When Bi2InO4F in C2/m is calculated with HSE06, the calculated minimum direct energy gap is 3.506 eV.
We ran HSE06 on the (010) face of scandium tantalate in Pmn21 (12.6 Å thin film) and found that its calculated minimum direct energy gap is 5.460 eV.
When an atomically thin sheet of silicon phosphide in R-3m (1 layer thick) is calculated with mTASK, the calculated minimum direct energy gap is 3.476 eV. Experimentally, bulk SiP (Cmc21) has a band gap of 1.71 eV.
When the (010) surface of PbCdOCl2 in P21/c (6.0 Å film) is calculated with r2SCAN+rVV10, the calculated minimum direct energy gap is 4.034 eV.